formula, space group, case, theory, volume [Å^3/atom], measured
NaHf4N5, "Immm, orthorhombic", -, r2SCAN meta-GGA, 11.7, -
Ta11WSi24, "C2, monoclinic", -, DFT (PBEsol), 14.2, -
Y2Co2O7, "Fd-3m, cubic", -, r2SCAN meta-GGA, 10.7, -
ScPd6Sn, "P4/mmm, tetragonal", -, r2SCAN meta-GGA, 15.8, -
MgMnBi, "P21/m, monoclinic", -, r2SCAN meta-GGA, 22.6, -
TmPdGa5, P4/mmm, -, r2SCAN meta-GGA, 18.0, -
ZrMoO4, I41/amd, -, r2SCAN meta-GGA, 10.5, -
ordered CuGa0.5Al0.5Se2, "I-4, tetragonal", -, r2SCAN meta-GGA, 21.7, -
Ta7Nb5, "Cmmm, orthorhombic", -, r2SCAN meta-GGA, 18.0, -
Ca2RuSi2, "Immm, orthorhombic", -, r2SCAN meta-GGA, 20.1, -
K2Ta15O32, R-3, -, r2SCAN meta-GGA, 12.8, -
Er2Os, Pnma, -, r2SCAN meta-GGA, 22.9, -
Lu8Y7SbO24, "P-3m1, trigonal", -, r2SCAN0, 14.6, -
Li4LaPd2, P42/mnm, -, r2SCAN meta-GGA, 18.4, -
Hg3Sb2As4, "C2/c, monoclinic", -, r2SCAN+rVV10, 26.0, -
Pd6CuSn2, "C2/m, monoclinic", -, r2SCAN meta-GGA, 15.6, -
HfCrSi, Pnma, no spin, r2SCAN meta-GGA, 15.0, -
Sc7Ru2Te2, "Imm2, orthorhombic", -, r2SCAN meta-GGA, 22.0, -
Zn4BeS5, I-4, -, r2SCAN+rVV10, 18.2, -
La4BrCl3, R-3m, -, r2SCAN+rVV10, 25.8, -
In4GeSb2Te, "I-42m, tetragonal", -, r2SCAN meta-GGA, 34.0, -
YTh3N, Pm-3m, -, r2SCAN meta-GGA, 26.4, -
K2Cd3GeP4, "Cm, monoclinic", -, r2SCAN meta-GGA, 25.2, -
Sr4PdO6, "R-3c, rhombohedral", -, r2SCAN meta-GGA, 14.8, -
Mg8RuIr7F48, "R-3, rhombohedral", -, r2SCAN meta-GGA, 12.5, -
Pd5SbSe, "P4/mmm, tetragonal", -, r2SCAN meta-GGA, 16.9, -
NbCoGe, Pnma, -, r2SCAN meta-GGA, 14.0, -
Ti3Ge, "I-4, tetragonal", -, r2SCAN meta-GGA, 16.7, -
beta-HfNBr, -, -, r2SCAN+rVV10, 18.3, HfNBr (Pmmn): volume 21.12 Å³/atom (diffraction)
Sr15Ge17O48, "I4mm, tetragonal", NSP calculation, r2SCANh, 10.9, -
SrAg3As2, "C2/m, monoclinic", -, r2SCAN+rVV10, 21.2, -
Ba6In5N, "R-3c, rhombohedral", -, r2SCAN+rVV10, 35.7, "volume 35.98 Å³/atom (293 K, diffraction)"